NbW in Cmmm, (010) surface, 6.7 Å film; WC; work function 4.8 eV
rhombohedral Al4C3 in R-3m, under -1.5% of biaxial strain in the (0001) plane; PBEsol; lattice constant a 3.289 Å; lattice constant c 25.10 Å; vs measured: unstrained Al4C3 (9R, R-3m): a = 3.33, c = 24.89 Å (X-ray diffraction)
HFeSe2 in Pnnm; vdW-DF-C09; largest spin moment on one atom 0.956 μB
TiNbSi4 in F222; PET-OMat-S (machine-learned potential); lowest optical phonon at the zone centre (negative if imaginary) 192.2 cm⁻¹
MoCo, (101) surface slab, thickness ≈ 8 Å, indexed as {111} in the underlying cubic cell; r2SCAN+SOC; density of states within about 0.2 eV of the Fermi level 1.156 states/eV per atom
rhombohedral Cu3TeS3Cl in R3m, O(Cl), biaxial ε∥ = +0.8% on (0001), doping level 1/4; r2SCAN+rVV10 (remark: doubtful: it includes the strain energy of another functional's geometry); substitution energy 0.9 eV
tetragonal ordered AlP0.25Sb0.5As0.25 in I-4; MACE-MPA-0 (machine-learned potential); bulk modulus 66 GPa
Li2Pt in P6/mmm; r²SCAN; density of states within about 0.2 eV of the Fermi level 0.215 states/eV per atom; mean Fermi velocity 8.704 10⁵ m/s
trigonal HfSTe in P3m1, nanosheet, N = 2 layers; LDA (remark: doubtful); work function 5.2 eV
cubic Mn3Ge in Pm-3m, (111) surface, 8.3 Å thick; WC; net magnetic moment 1.3 μB/atom
monoclinic ordered Mg0.25Zn0.75O in Pm, V(Zn)^{0} (site 3 of 3), 32 atoms/cell; PBEsol+D3(BJ); computed widest gap near the Fermi level 1.516 eV; computed gap between filled and empty levels 0.000 eV; vs measured: Mg0.25Zn0.75O (alloy, P63mc): band gap = 3.83 eV (film, optical absorption)
rhombohedral aluminum(III) oxide (Al2O3) in R3m, Zn(Al) (5-fold site), substituted fraction x = 1/14; r²SCAN (remark: doubtful); net spin moment of the cell 0.926 μB
Ti3SeS2 in P-6m2; AM05; density of states within about 0.4 eV of the Fermi level 0.372 states/eV per atom
orthorhombic caesium calcium chloride (CsCaCl3) in Cmmm, V(Ca)^{0}, 30-atom supercell, -1.5% in-plane biaxial strain, (110)-oriented in the ordered crystal's frame; r²SCAN; net spin moment of the cell 2 μB; largest spin moment on one atom 0.225 μB
rhombohedral PbCdTe2 in R-3m, (11-20) surface, 4.4 Å thick; LDA (remark: doubtful: it includes the strain energy of another functional's geometry); surface energy 0.3 J/m2
L12 Pd3Fe in Pm-3m, (111) surface, 8.8 Å film; PBEsol; work function 5.1 eV
rhombohedral Ti3W3Sb2 in R32, Ti(Sb)^{0}, 32-atom supercell, elemental reference states; r²SCAN (remark: doubtful: it includes the strain energy of another functional's geometry); formation energy 0.6 eV
tetragonal LaAlTe3 in I-4m2; LDA; computed gap between filled and empty levels 0.000 eV
NiAsSe in P213, (001) surface, 11.8 Å film; r²SCAN (remark: doubtful: it includes the strain energy of another functional's geometry); surface energy 0.6 J/m2
orthorhombic TaNbO5 in Pmc21, Ta(Nb)^{0}, 28 atoms/cell; PBEsol; mean outward shift of the defect site's first shell of neighbours 0.002 Å; largest shift of a host atom 0.019 Å
Hf2SnGeO8 in Cmmm, neutral O vacancy (next to 1 Ge and 2 Hf), 24-atom cell; r²SCAN; computed widest gap near the Fermi level 2.404 eV; computed gap between filled and empty levels 2.404 eV
monoclinic ordered Zr0.5Ti0.5N in C2/m; PBEsol; volume 11 Å³/atom
tetragonal Pb2SnSe3 in I4/mmm, (100) surface, 4.3 Å thick; r²SCAN; ionization energy 4.9 eV
orthorhombic ordered In0.6Ga0.4P0.8As0.2 in Imm2; PBEsol; lowest optical phonon at the zone centre (negative if imaginary) 49.96 cm⁻¹